Computed values

We ran SevenNet-l3i5 (machine-learned potential) on Ca$_{2}$TaSnO$_{6}$ (P4/mmm) and found that its volume is 13.5 Å³/atom.
When TiCrSe2 (P-3m1) is calculated with GGA-PBE, the volume is 18.2 Å³/atom.
When Ba$_{2}$SrTi$_{3}$O$_{9}$ (P4mm) (biaxial ε$_{∥}$ = +1.5%, (100) plane) is calculated with MACE-MPA-0 (machine-learned potential), the volume is 13.3 Å³/atom.
We ran GGA-PBE on LuV$_{2}$Zn$_{9}$ (I4$_{1}$/amd) and found that its volume is 16.1 Å³/atom.
When Ta2NbSi6 (C222) is calculated with GGA-PBEsol, the volume is 14.3 Å³/atom.
We ran LDA on ordered Hg$_{0.5}$Cd$_{0.5}$Te (R3m) and found that its volume is 34.3 Å³/atom.
When L12 NbRu$_{3}$ (P = 2.5 GPa) is calculated with GGA-PBEsol, the volume is 14.1 Å³/atom.
We ran GGA-PBE on ScAlO3 (R32) and found that its volume is 10.3 Å³/atom. As measured, ScAlO3 (Pnma) has a volume of 9.30 Å³/atom (283 K, diffraction).
We ran r²SCAN on FeCoSi$_{4}$ (Imma) and found that its volume is 12.6 Å³/atom.
We ran PET-OMat-S (machine-learned potential) on Fe$_{3}$CoB$_{4}$ (Pm) (uniaxial strain ∥ [010]: -3%) and found that its volume is 7.8 Å³/atom.
When tellurium-I (uniaxial strain ∥ [1$\bar{1}$00]: -1.5%) is calculated with PBEsol+D4, the volume is 30.6 Å³/atom. In the lab, unstrained Te (P3121) shows a volume of 33.94 Å³/atom (diffraction).
When CsCl-type PdMg (Pm$\bar{3}$m) is calculated with GGA-PBE, the volume is 16.6 Å³/atom. Experiment gives it a volume of 15.78 Å³/atom (diffraction).
When RbYCr$_{2}$O$_{6}$ (P4/mmm) (uniaxial strain ∥ [100]: -2.4%) is calculated with MACE-MPA-0 (machine-learned potential), the volume is 11.6 Å³/atom.
We ran GFN1-xTB (tight binding) on Ga7AlN8 (Cm) (-0.5% uniaxial strain along [010]) and found that its volume is 12.8 Å³/atom.
We ran PET-OMat-S (machine-learned potential) on Ge$_{2}$Bi$_{2}$STe$_{4}$ (Cm) and found that its volume is 32.4 Å³/atom.
When GaNbC$_{2}$ (P6$_{3}$mc) (biaxial ε$_{∥}$ = -1.5%, (11$\bar{2}$0) plane) is calculated with WC, the volume is 13.1 Å³/atom.
When NaMgP (P6$_{3}$mc) is calculated with PET-MAD-S 1.6 (machine-learned potential), the volume is 24.9 Å³/atom.
When TaMoW$_{2}$ (Pmmm) is calculated with vdW-DF, the volume is 16.9 Å³/atom.
We ran SevenNet-l3i5 (machine-learned potential) on Li$_{2}$AuAgZn$_{2}$ (P$\bar{6}$m2) and found that its volume is 16.2 Å³/atom.
We ran PET-MAD-S 1.6 (machine-learned potential) on ordered Hg$_{0.5}$Zn$_{0.5}$S (P3m1) (uniaxial strain ∥ [0001]: -0.8%) and found that its volume is 22.6 Å³/atom.
When CuAlCr$_{4}$S$_{8}$ (F$\bar{4}$3m) (biaxial ε$_{∥}$ = -1%, (111) plane) is calculated with GGA-PBEsol, the volume is 16.7 Å³/atom.
We ran PET-OMat-S (machine-learned potential) on MnPtGa (P6$_{3}$/mmc) (uniaxial strain ∥ [1$\bar{1}$00]: -1%) and found that its volume is 15.1 Å³/atom. In experiments on unstrained MnPtGa (P63/mmc), the volume is 15.08 Å³/atom (diffraction).
We ran GGA-PBE on Ni$_{6}$AlGe (P4/mmm) and found that its volume is 11.4 Å³/atom.
When strontium hafnium oxide (R3m) (P = 5 GPa) is calculated with SevenNet-l3i5 (machine-learned potential) (remark: doubtful), the volume is 13.8 Å³/atom.